Calculated properties

At the DFT (PBE) level, Ag₃NaI₄ (P-43m) shows a ⟨ε_∞⟩ of 4.247.
According to DFT (PBEsol), Sn₅GeC₆ (P31m) (remark: doubtful) has a ⟨ε_∞⟩ of 9.470 and a long-wavelength refractive index n_∞ averaged over polarisation directions of 3.077.
According to DFT (LDA), rhombohedral TiBaO₃ has a ⟨ε_∞⟩ of 6.296, a long-wavelength refractive index n_∞ averaged over polarisation directions of 2.509 and a birefringence (n_e − n_o) of -0.062. When TiBaO3 (P4mm) is measured, the electronic permittivity is 5.8 (from n squared), the refractive index is 2.4 (average) and the size of the birefringence is 0.097 (single crystal, at 450 nm).
According to DFT (PBEsol), KTaO3 (P4mm) has a ⟨ε_∞⟩ of 5.530, a long-wavelength refractive index n_∞ averaged over polarisation directions of 2.352 and a birefringence (n_e − n_o) of 0.000. In experiments on KTaO3 (Pm-3m), the electronic permittivity is 4.592. In experiments on KTaO3 (cubic perovskite, Pm-3m), the refractive index is 2.24 (single crystal, paraelectric phase).
At the DFT (PBE) level, α-GaF₃ shows a ⟨ε_∞⟩ of 2.304, a long-wavelength refractive index n_∞ averaged over polarisation directions of 1.518 and a birefringence (n_e − n_o) of 0.009. In experiments on GaF3 (R-3c), the refractive index is 1.438 (at 589 nm).
At the DFT (PBEsol) level, TiHfSr₂O₆ (Fm-3m) shows a ⟨ε_∞⟩ of 5.226, a long-wavelength refractive index n_∞ averaged over polarisation directions of 2.286 and a birefringence (n_e − n_o) of 0.000.
According to DFT (r2SCAN), Li3PSe4 (I-42m) has a ⟨ε_∞⟩ of 4.653 and a long-wavelength refractive index n_∞ averaged over polarisation directions of 2.157.
According to DFT (PBEsol), Al₃In₂Y₃N₈ (Cm) has a ⟨ε_∞⟩ of 8.602.
At the DFT (PBE) level, SiGeN2O (Cc) shows a ⟨ε_∞⟩ of 3.715 and a long-wavelength refractive index n_∞ averaged over polarisation directions of 1.927.
According to DFT (PBEsol), half-Heusler LiMgP (F-43m) has a ⟨ε_∞⟩ of 7.018, a long-wavelength refractive index n_∞ averaged over polarisation directions of 2.649 and a birefringence (n_e − n_o) of 0.000.
According to DFT (PBEsol), Pt₂KSe₃ (R-3m) (remark: doubtful) has a ⟨ε_∞⟩ of 10.39 and a long-wavelength refractive index n_∞ averaged over polarisation directions of 3.224.
According to DFT (PBEsol), Cs₂SBr₃I₃ (R3m) (remark: doubtful) has a ⟨ε_∞⟩ of 6.136 and a long-wavelength refractive index n_∞ averaged over polarisation directions of 2.477.
According to DFT (r2SCAN), wurtzite BP (remark: doubtful) has a ⟨ε_∞⟩ of 8.673 and a long-wavelength refractive index n_∞ averaged over polarisation directions of 2.945. As measured, BP (zinc-blende, F-43m) has an electronic permittivity of 8.2. As measured, BP (zincblende, F-43m) has a refractive index of 3.1 (visible range).
According to DFT (PBE), Ti₂SrBaO₆ (I4mm) has a ⟨ε_∞⟩ of 5.894 and a long-wavelength refractive index n_∞ averaged over polarisation directions of 2.428. When Ba0.5Sr0.5TiO3 (alloy, Pm-3m) is measured, the electronic permittivity is 5.72 (298 K, square of refractive index, film deposited at 40% OMR, refractive index squared) and the refractive index is 2.37 (film, at 600 nm, 298 K).
According to DFT (PBEsol), ordered Sn₀.₅Si₀.₅O₂ (P2₁) has a ⟨ε_∞⟩ of 3.141 and a long-wavelength refractive index n_∞ averaged over polarisation directions of 1.772.
According to DFT (PBEsol), Al₃BP₄ (P-43m) (remark: doubtful) has a ⟨ε_∞⟩ of 9.593 and a long-wavelength refractive index n_∞ averaged over polarisation directions of 3.097.
At the DFT (r2SCAN) level, wurtzite GaP shows a ⟨ε_∞⟩ of 9.339 and a long-wavelength refractive index n_∞ averaged over polarisation directions of 3.056. Experimentally, GaP (F-43m) has an electronic permittivity of 9.04 (300 K) and a refractive index of 3.31.
According to DFT (PBEsol), tetragonal PbTiO3 (P4mm) has a ⟨ε_∞⟩ of 7.192 and a long-wavelength refractive index n_∞ averaged over polarisation directions of 2.682. Experiment gives PbTiO3 (P4mm) an electronic permittivity of 7 (300 K) and a refractive index of 2.668 (ceramic, at 633 nm).
At the DFT (PBEsol) level, cubic TiSrO₃ shows a ⟨ε_∞⟩ of 6.358. In the lab, TiSrO3 (Pm-3m) shows an electronic permittivity of 5.8 (powder, infrared reflectivity fit).
According to DFT (PBE), AlKGeO₄ (P6₃) has a ⟨ε_∞⟩ of 2.605, a long-wavelength refractive index n_∞ averaged over polarisation directions of 1.614 and a birefringence (n_e − n_o) of -0.014.
According to PBE+D4, ordered BeSe₀.₅S₀.₅ (P-4m2) has a ⟨ε_∞⟩ of 5.652, a long-wavelength refractive index n_∞ averaged over polarisation directions of 2.377 and a birefringence (n_e − n_o) of 0.000.
At the DFT (PBEsol) level, Ca₂SrAsBr₃ (P4/mmm) (remark: doubtful) shows a ⟨ε_∞⟩ of 5.237 and a long-wavelength refractive index n_∞ averaged over polarisation directions of 2.288.
At the DFT (PBEsol) level, AlGa2B3N6 (Cm) shows a ⟨ε_∞⟩ of 5.261 and a long-wavelength refractive index n_∞ averaged over polarisation directions of 2.294.
According to DFT (PBE), alpha-quartz SiO₂ (P3₂21) has a ⟨ε_∞⟩ of 2.418, a long-wavelength refractive index n_∞ averaged over polarisation directions of 1.555 and a birefringence (n_e − n_o) of 0.010. In the lab, it shows an electronic permittivity of 2.4 (α-quartz), a refractive index of 1.5442 (α-quartz, at 589.2 nm) and a size of the birefringence of 0.009 (quartz, amethyst quartz).
According to DFT (PBEsol), NbTaSc₂O₈ (C222) has a ⟨ε_∞⟩ of 5.041 and a long-wavelength refractive index n_∞ averaged over polarisation directions of 2.245.
At the DFT (PBEsol) level, Ga₂AlIn₃N₆ (P31m) (remark: doubtful) shows a ⟨ε_∞⟩ of 7.324 and a long-wavelength refractive index n_∞ averaged over polarisation directions of 2.706.
According to DFT (PBEsol), ordered ZnSe₀.₂₅Te₀.₇₅ (Amm2) (remark: doubtful) has a ⟨ε_∞⟩ of 9.090 and a long-wavelength refractive index n_∞ averaged over polarisation directions of 3.015.
At the DFT (PBEsol) level, RbCsBrI (I4/mmm) shows a ⟨ε_∞⟩ of 3.274, a long-wavelength refractive index n_∞ averaged over polarisation directions of 1.809 and a birefringence (n_e − n_o) of -0.008.
According to DFT (PBEsol), CdZnMgO₃ (Cm) (remark: doubtful) has a ⟨ε_∞⟩ of 5.266 and a long-wavelength refractive index n_∞ averaged over polarisation directions of 2.295.
At the DFT (PBEsol) level, ordered Sc₀.₆In₀.₄N (Immm) (remark: doubtful) shows a ⟨ε_∞⟩ of 9.533 and a long-wavelength refractive index n_∞ averaged over polarisation directions of 3.087.
At the DFT (r2SCAN) level, TiGeO4 (Cmmm) shows a ⟨ε_∞⟩ of 5.380 and a long-wavelength refractive index n_∞ averaged over polarisation directions of 2.320.
At the DFT (PBEsol) level, NbTaLuLaO₈ (P2) shows a ⟨ε_∞⟩ of 4.948 and a long-wavelength refractive index n_∞ averaged over polarisation directions of 2.224.